First-principles data

Ga2B2P3Sb (space group R3m) by BLYP => volume 19.1 Å³/atom
Ti-In-Ga compound Ti$_{2}$InGa (space group P4/mmm) by PBEsol => volume 16.8 Å³/atom
SrNiSeO6 (space group P312), at 2 GPa by LDA => volume 11.6 Å³/atom
chalcostibite copper antimony disulphide (space group Pnma), -1.6% biaxial strain in the (001) plane by PBEsol => volume 19.6 Å³/atom; vs measured: unstrained CuSbS2 (Pnma): volume = 20.70 Å³/atom (diffraction)
barium gold silicide BaAu$_{2}$Si$_{2}$ (space group I4/mmm) by PET-MAD-S 1.6 (machine-learned potential) => volume 21.3 Å³/atom
AlBN$_{2}$ (space group P$\bar{4}$m2), -1.5% uniaxial strain along [100] by rVV10 => volume 8.1 Å³/atom
calcium hafnium nitride CaHfN$_{2}$ (space group R$\bar{3}$m) by PBEsol => volume 15.7 Å³/atom
LiScPtSi (space group F-43m), +2% biaxial strain in the (001) plane by SevenNet-l3i5 (machine-learned potential) => volume 15.2 Å³/atom